First-principles data

| compound | symmetry | theory | energy of formation [eV per atom] | experiment |
|---|---|---|---|---|
| orthorhombic BaSi (barium monosilicide) | Pnma, #62 | r2SCAN | -0.52 | BaSi (Cmcm): formation enthalpy -100 kJ/mol, or -0.519 eV per atom (give or take 0.03, by Knudsen effusion) |
| rhombohedral Al<sub>6</sub>ZnPdBa<sub>2</sub> | R-3m, #166 | r2SCAN | -0.38 | - |
| monoclinic Ti<sub>2</sub>ZnBaO<sub>6</sub> | C2/c, #15 | r2SCAN | -2.97 | - |
| orthorhombic Y<sub>2</sub>Ge | Cmcm, #63 | r2SCAN | -0.75 | - |
| monoclinic Ti<sub>2</sub>RbSbO<sub>6</sub> | C2/c, #15 | r2SCAN | -2.61 | - |
| V3GeCN | P-3m1 | r2SCAN | -0.73 | - |
| CsSe2IO8 | C2/m | r2SCAN | -0.78 | - |
| orthorhombic Ag<sub>5</sub>Mg | Amm2, #38 | r2SCAN | -0.06 | - |